r2SCAN gives In2S2Te (I4/mmm) a DOS within ~0.2 eV of EF of 0.769 states/eV per atom.
PBEsol gives 6R-CaSi2 (R-3m) a DOS within ~0.2 eV of EF of 0.175 states/eV per atom.
PBE predicts that layered perovskite Sr2MoO4 (uniaxial [110] strain of +1.2%) has a DOS within ~0.2 eV of EF of 0.367 states/eV per atom.
LDA predicts that Ir2NiCuAl4 (Cmmm) has a DOS within ~0.2 eV of EF of 0.287 states/eV per atom.
MS2 gives γ-TiH (P4_2/mmc) (pressurized to 7.5 GPa) a DOS within ~0.2 eV of EF of 0.473 states/eV per atom and an average vF of 2.902 10⁵ m/s.
PBE predicts that Pd3In (Pm-3m) has a DOS within ~0.2 eV of EF of 0.783 states/eV per atom and an average vF of 3.583 10⁵ m/s.
PBE gives ε-Ag3Sn (Pmmn) a DOS within ~0.2 eV of EF of 0.294 states/eV per atom.
PBE predicts that Fe3Ge (Pm-3m) has a DOS within ~0.2 eV of EF of 0.702 states/eV per atom, a spin polarisation of the electronic states near the Fermi level of -61.59 % and a max. atomic spin moment ms of 2.154 μ_B. When it is measured, the ordered moment is 2.2 μB (for Fe, by magnetisation measurements).
PBEsol predicts that Cd3SSe2 (I4/mmm) (remark: doubtful) has a DOS within ~0.2 eV of EF of 0.145 states/eV per atom.
r2SCAN predicts that cubic BaMoO3 has a DOS within ~0.2 eV of EF of 0.382 states/eV per atom.
PBEsol predicts that NbWCN (Pmma) (-1.5% isotropic strain within the (001) plane) has a DOS within ~0.2 eV of EF of 0.232 states/eV per atom, an elastic strain energy of 11.02 meV atom⁻¹ and an avg. in-plane stress (+ = tension) of -11.46 GPa.
r2SCAN gives Ta3WC4 (R-3m) a DOS within ~0.2 eV of EF of 0.323 states/eV per atom.
RPBE gives ordered Sn1.5Ge0.5C (I-4m2) (uniaxial [110] strain of +0.75%) (remark: doubtful) a DOS within ~0.2 eV of EF of 0.120 states/eV per atom.
PBEsol gives TaTi4C5 (R-3m) (uniaxial [0001] strain of +3%, laterally clamped) a DOS within ~0.2 eV of EF of 0.237 states/eV per atom, an elastic strain energy of 14.26 meV atom⁻¹ and an axial stress under uniaxial loading (tensile positive) of 14.93 GPa.
PW91 gives ordered Mg0.75Cd0.25 (Pm-3m) (in the unit cell of Mg3Tm) a DOS within ~0.2 eV of EF of 0.473 states/eV per atom and an average vF of 11.10 10⁵ m/s.
r2SCAN+rVV10 gives Ag3Zn3Sn2 (Pm) (+0.5% isotropic strain within the (010) plane) a DOS within ~0.2 eV of EF of 0.280 states/eV per atom.
LDA predicts that HfCrN2 (P-6m2) (on the lattice of HfTiN2) has a DOS within ~0.2 eV of EF of 0.493 states/eV per atom, a spin polarisation of the electronic states near the Fermi level of 33.67 % and a max. atomic spin moment ms of 2.032 μ_B.
PBEsol predicts that Cs3Bi2 (C2/c) (+0.5% uniaxial strain along [100]) has a DOS within ~0.2 eV of EF of 1.168 states/eV per atom, an elastic strain energy of 0.016 meV atom⁻¹ and an axial stress under uniaxial loading (tensile positive) of 0.049 GPa.
PBEsol predicts that Cr3Si-type Nb3Sb (+0.8% isotropic strain within the (001) plane) (remark: doubtful) has a DOS within ~0.2 eV of EF of 0.483 states/eV per atom.
AM05 predicts that HfZrPtSe6 (P3m1) has a DOS within ~0.2 eV of EF of 0.141 states/eV per atom.
r2SCAN+rVV10 predicts that FeAg3 (Pm-3m) (in the unit cell of AlAg3) has a DOS within ~0.2 eV of EF of 1.181 states/eV per atom, an average vF of 2.942 10⁵ m/s, a spin polarisation of the electronic states near the Fermi level of -74.88 % and a max. atomic spin moment ms of 3.241 μ_B.
PBEsol gives LaMnSi2 (Cmcm) a DOS within ~0.2 eV of EF of 0.441 states/eV per atom, a spin polarisation of the electronic states near the Fermi level of -19.21 % and a max. atomic spin moment ms of 1.759 μ_B. In experiments on LaMnSi2 (Cmcm), the ordered moment is 2.07 μB (for Mn, give or take 0.19, at 2 K, by neutron diffraction, on a powder).
WC predicts that SmCo2Al3 (P6/mmm) (+1.5% isotropic strain within the (0001) plane) (remark: doubtful) has a DOS within ~0.2 eV of EF of 2.281 states/eV per atom.
MS2 gives Ru2PtAgAl (I4mm) (uniaxial [110] strain of +4.5%) a DOS within ~0.2 eV of EF of 1.000 states/eV per atom and an axial stress under uniaxial loading (tensile positive) of 8.232 GPa.
PBE gives La4InSnSi4 (P4/m) (in the unit cell of La4InSnGe4) a DOS within ~0.2 eV of EF of 0.452 states/eV per atom, a Voigt–Reuss–Hill shear modulus of 29.60 GPa, an aggregate Young's modulus Y (VRH) of 74.48 GPa, an elastic stiffness c11 of 71.01 GPa, an elastic stiffness c12 of 31.96 GPa and an elastic stiffness c13 of 40.47 GPa.
PBE gives BaMgAs (I4/mmm) a DOS within ~0.2 eV of EF of 0.563 states/eV per atom.
PBE gives NiAs-type PtSb a DOS within ~0.2 eV of EF of 0.477 states/eV per atom.
r2SCAN predicts that Cd2AsBr (R-3m) (in the unit cell of Cd2AsI) has a DOS within ~0.2 eV of EF of 0.195 states/eV per atom and an average vF of 5.136 10⁵ m/s.
PBEsol predicts that NiCuAl6 (P-6m2) has a DOS within ~0.2 eV of EF of 0.492 states/eV per atom.
LDA (VWN) gives FeCoNi2 (R-3m) (-1% biaxial strain in the (0001) plane) a DOS within ~0.2 eV of EF of 1.131 states/eV per atom, an average vF of 2.966 10⁵ m/s, a spin polarisation of the electronic states near the Fermi level of -54.74 % and a max. atomic spin moment ms of 2.166 μ_B.
PBEsol predicts that RuCo (Pm) (+0.75% isotropic strain within the (001) plane) has a DOS within ~0.2 eV of EF of 1.363 states/eV per atom, a spin polarisation of the electronic states near the Fermi level of -10.00 %, a max. atomic spin moment ms of 1.478 μ_B, an elastic strain energy of 2.679 meV atom⁻¹ and an avg. in-plane stress (+ = tension) of 4.642 GPa.
vdW-DF-cx predicts that Sr2Hg4CdIn (R-3m) (+1.6% uniaxial strain along [1-100]) has a DOS within ~0.2 eV of EF of 0.401 states/eV per atom, an elastic strain energy of 0.831 meV atom⁻¹ and an axial stress under uniaxial loading (tensile positive) of 0.552 GPa.